crystal  space group  theory  bulk modulus [GPa]  measured
O3SiZn ilmenite  -  SevenNet-0 (machine-learned potential)  180  bulk modulus = 216 GPa (powder, static compression to 12 GPa)
Al4CuNiW2  P4/mmm, #123  PBEsol  173  -
CMoNTi3  Imm2, #44  PET-OMat-S (machine-learned potential)  172  -
AlAs5Ga7PSb2  Pm, #6  PET-MAD-S 1.6 (machine-learned potential)  62  -
Mg4O8SiSn  F-43m, #216  r2SCAN  169  -
C6Mo3NbTa4  Pm, #6  PET-OMat-S (machine-learned potential)  271  -
CCr2O  P-6m2, #187  PET-MAD-S 1.6 (machine-learned potential)  289  -
Mo3N4W  P-3m1, #164  PET-MAD-S 1.6 (machine-learned potential)  281  -
Fe2PtPd  Pmmm  MACE-MPA-0 (machine-learned potential)  187  -
InN  -  r2SCAN  140  bulk modulus = 139 GPa (wurtzite, from measured elastic constants)
Al2Ga2P3Sb  P3m1, #156  PET-OMAD-S (machine-learned potential)  69  -
PdSi2Ti  Pmn2_1, #31  MACE-MPA-0 (machine-learned potential)  141  -
BaO3Zr  I4/mcm, #140  SevenNet-l3i5+D3(BJ) (machine-learned potential)  147  -
TiSnS4  Imma  PET-MAD-S 1.6 (machine-learned potential)  46  -
BiGa4Sb3  I4mm, #107  PBE  27  -
Cd4SSe2Te  Pm, #6  PET-OMat-S+D3(BJ) (machine-learned potential)  49  -